DFT results

Within PET-OMAD-S (machine-learned potential), zinc-blende SiSn is found to have a ΔE<sub>f</sub> of 0.14 eV per atom. Within vdW-DF, CoCuTe4 in P21/c (remark: doubtful: it includes the strain energy of another functional's geometry) is found to have a ΔE<sub>f</sub> of 0.18 eV per atom. Within PBE, Pb<sub>4</sub>TeS<sub>3</sub> in Pm-3m, no. 221 is found to have a ΔE<sub>f</sub> of -0.44 eV per atom. Li<sub>2</sub>Nb<sub>2</sub>N<sub>3</sub>F<sub>3</sub> in C2, no. 5 was studied in SevenNet-0 (machine-learned potential), where its ΔE<sub>f</sub> equals -1.76 eV per atom. Within PBEsol, Hf<sub>3</sub>CN<sub>2</sub> in Immm, no. 71 (remark: doubtful: it includes the strain energy of another functional's geometry) is found to have a ΔE<sub>f</sub> of -1.85 eV per atom. Within PBE, alpha-MoGe<sub>2</sub> (remark: doubtful: it includes the strain energy of another functional's geometry) is found to have a ΔE<sub>f</sub> of -0.09 eV per atom. TiIrO<sub>4</sub> in P2<sub>1</sub>/c, no. 14 was studied in MACE-MPA-0 (machine-learned potential), where its ΔE<sub>f</sub> equals -1.86 eV per atom. WSiC<sub>2</sub> in P3m1, no. 156 was studied in PBEsol, where its ΔE<sub>f</sub> equals 0.30 eV per atom. Measurements on PdSn4 (Ccce) find a formation enthalpy of -135 kJ/mol. PdSn<sub>4</sub> in Ccce, no. 68 was studied in PET-OMat-S (machine-learned potential), where its ΔE<sub>f</sub> equals -0.24 eV per atom. CSi<sub>3</sub> in P2<sub>1</sub>/m, no. 11 was studied in PBEsol, where its ΔE<sub>f</sub> equals 0.63 eV per atom. When SnO2 (rutile, P42/mnm) is measured, the formation enthalpy is -138.8 kcal/mol. SnO<sub>2</sub> in P6<sub>4</sub>22, no. 181 was studied in PBE (remark: doubtful: it includes the strain energy of another functional's geometry), where its ΔE<sub>f</sub> equals -1.25 eV per atom. Within PBEsol, TaMoCN in P-6m2, no. 187 is found to have a ΔE<sub>f</sub> of -0.58 eV per atom.